First-principles data

1. CuInSi₄As₄ (#13): HSE mean atomic volume 22.0 Å³ per atom
2. CsDySiS₄ (#19): r²SCAN mean atomic volume 27.1 Å³ per atom [observed: volume = 26.71 Å³/atom (diffraction)]
3. TiNiB (#63): r²SCAN mean atomic volume 10.4 Å³ per atom
4. Ce₃GeO₈ (#121): r²SCAN mean atomic volume 13.1 Å³ per atom
5. rhodium triphosphide (#167): r²SCAN mean atomic volume 16.4 Å³ per atom
6. In₂ZrS₄Cl₂ (#164): HSE06+D3 mean atomic volume 22.8 Å³ per atom
7. Mn₂Ir₄P (#139): r²SCAN mean atomic volume 14.0 Å³ per atom
8. Sc₂Fe₃Ga (#194): r2SCAN+rVV10 mean atomic volume 15.0 Å³ per atom
9. Au₂BeGaPb (#129): r²SCAN mean atomic volume 18.9 Å³ per atom
10. LuScTeO6 (P312): r2SCAN+rVV10 mean atomic volume 12.4 Å³ per atom
11. RbScPb (P4/nmm): r²SCAN mean atomic volume 37.8 Å³ per atom
12. IrPtCuBe (#129): GGA-PBEsol mean atomic volume 12.0 Å³ per atom
13. Na₂CdSe₂ (#72): r2SCAN+rVV10 mean atomic volume 25.6 Å³ per atom
14. P-aurous bromide: r2SCAN+D4 mean atomic volume 27.9 Å³ per atom [observed: volume = 28.02 Å³/atom (diffraction)]
15. TiAs2O7 (C2/c): r²SCAN mean atomic volume 12.6 Å³ per atom [observed: volume = 12.46 Å³/atom (298 K, diffraction)]
16. pseudocubic cadmium indium selenide: r2SCAN+rVV10 mean atomic volume 28.6 Å³ per atom
17. matlockite-type calcium fluoride bromide: r²SCAN mean atomic volume 20.6 Å³ per atom
18. potassium hafnium fluoride (#147): r2SCAN+rVV10 mean atomic volume 15.2 Å³ per atom
19. NaAuSb (P63/mmc): r²SCAN mean atomic volume 25.1 Å³ per atom
20. LiSi₆As₃ (#12): r²SCAN mean atomic volume 21.5 Å³ per atom
21. Th₂PON (#38): r²SCAN mean atomic volume 20.3 Å³ per atom
22. Ruddlesden–Popper Cs₂SnI₂Cl₂: r2SCAN+rVV10 mean atomic volume 41.5 Å³ per atom
23. Ag₂SrSnS₄ (#23): r²SCAN mean atomic volume 24.0 Å³ per atom
24. BiPdTe (P-3m1): LDA mean atomic volume 24.4 Å³ per atom
25. MgPd₂Ga (#225): r²SCAN mean atomic volume 14.9 Å³ per atom
26. NbCuBe (#74): r²SCAN mean atomic volume 12.6 Å³ per atom
27. 3R-indium zinc sulfide: optB86b-vdW mean atomic volume 23.0 Å³ per atom [observed: volume = 22.65 Å³/atom (diffraction)]
28. MgIn (Pm-3m): r²SCAN mean atomic volume 22.8 Å³ per atom [observed: MgIn (P4/mmm): volume = 23.03 Å³/atom (diffraction)]
29. KNa₂Sb (#225): r2SCAN+rVV10 mean atomic volume 28.2 Å³ per atom
30. caesium metaarsenite (#9): r2SCAN+rVV10 mean atomic volume 22.3 Å³ per atom
31. PdIn₂Te₃ (#164): GGA-PBEsol mean atomic volume 26.1 Å³ per atom
32. LaBiOS₂ (#129): r²SCAN mean atomic volume 23.1 Å³ per atom